DFT results

Calculations on the (001) face of orthorhombic potassium silver niobium sulfide (K2AgNbS4) in Fddd, orthorhombic with r2SCAN yield an IP of 5.10 eV.

Calculations on orthorhombic Cu3SbSe4 in Pmn21, orthorhombic with r2SCAN yield a volume of 22.6 Å3/atom. As measured, Cu3SbSe4 (I-42m) has a volume of 22.59 Å³/atom (diffraction).

With r2SCAN, we obtain for the (101) surface of Hf3Zr2N4 in C2/m a surface energy γ of 1.62 J m⁻².

With r2SCAN, we obtain for interstitial F in Pd7B3 in P63mc a change in cell volume induced by one extra fluorine atom of 19.6 Å³ and a F-induced change in net cell magnetic moment (one atom added) of 0.00 Bohr magnetons.

Calculations on the (02-21) face of rhombohedral magnesium cobalt silicide (Mg2Co3Si) in R-3m, rhombohedral with r2SCAN yield a surface energy γ of 1.85 J m⁻².

With r2SCAN+U+rVV10, we obtain for the (110) face of monoclinic NiGeO3 in C2/c, monoclinic a surface energy γ of 1.24 J m⁻².

Calculations on tetragonal cadmium beryllium selenide (Cd3BeSe4) in I-42m, tetragonal with HSE06+D3 yield a volume of 24.3 Å3/atom.

With HSE06, we obtain for Zn5SeS4 in I-4 a calculated band gap E_g of 3.15 eV.

With PBEsol, we obtain for monoclinic hafnium tantalum carbide (Hf2TaC2) in C2/c, monoclinic a bulk modulus of 206 GPa.

With r2SCAN+D4, we obtain for the (20-1) surface of Ta2NbS6 in C2/m a vacuum work function of 5.45 eV.

With r2SCAN+rVV10, against HSE06's band edges, we obtain for Ga(Ge) in orthorhombic GeSe2 in Fdd2, orthorhombic a depth ΔE of the deepest defect level from the closer of E_c and E_v of 0.73 eV, a defect acceptor level above the valence band edge of 0.73 eV, a classical carrier capture barrier ΔE_b of 0.74 eV and an acceptor PL peak energy of 1.23 eV.

Calculations on the (310) face of tetragonal ordered Hf0.8Zr0.2C in I4/m, tetragonal with PET-MAD, on structures that it relaxed and DFT didn't (remark: on (310), next to C and Hf) yield a MLIP activation barrier E_a for H2 dissociation from the gas phase at MLIP-optimized geometries of 0.51 eV, a transition-state energy E_TS for dissociative adsorption of H2 (ML force field for both relaxation and energies) of 0.51 eV and a co-adsorption energy of neighbouring H2 fragments from a machine-learning interatomic potential at its own optimised geometries of 0.17 eV.

Calculations on monoclinic radium vanadium oxide (Ra2V3O9) in Cc, monoclinic with r2SCAN+U yield a calculated density of 5.90 g cm⁻³ and a decomposition energy (negative if stable) of 6 meV per atom.

With r2SCAN, we obtain for orthorhombic gadolinium cobalt silicide (GdCoSi2) in Amm2, orthorhombic a calculated band gap E_g of 0.00 eV.

With r2SCAN, we obtain for the (30-1) surface of ZnHf6N3 in P21/m a surface energy γ of 1.73 J m⁻².

Calculations on cubic Ca-Bi compound Ca4Bi3 in I-43d, cubic with r2SCAN+rVV10 yield a modulus of rigidity of 19 GPa and a modulus of elasticity in tension of 48 GPa.